| Formula | Space group | experimental value | Functional | Result |
|---|---|---|---|---|
| B1 potassium fluoride | - | shear modulus = 16.4 GPa (single crystal, Voigt-Reuss-Hill average of single-crystal constants), Young's modulus = 41 GPa, C11 = 65 GPa (cubic, single crystal, 298 K), C12 = 14.9 GPa (rock salt, single crystal), C44 = 12.5 GPa (single crystal, 300 K) | SCAN | Hill shear modulus 19.04 GPa; aggregate Young's modulus Y (VRH) 48.88 GPa; single-crystal elastic constant C11 83.64 GPa; single-crystal elastic constant C12 14.76 GPa; single-crystal elastic constant C44 12.51 GPa |
| Al2GeSiO7 | Cm, No. 8 | - | MACE-MPA-0 (machine-learned potential) | Hill shear modulus 79.03 GPa; aggregate Young's modulus Y (VRH) 203.7 GPa; Poisson's ratio (Voigt–Reuss–Hill average) 0.289; longitudinal wave velocity of the polycrystalline aggregate 8.444 km/s; isotropic aggregate VS 4.600 km/s; ΘD (elastic) 691.6 K |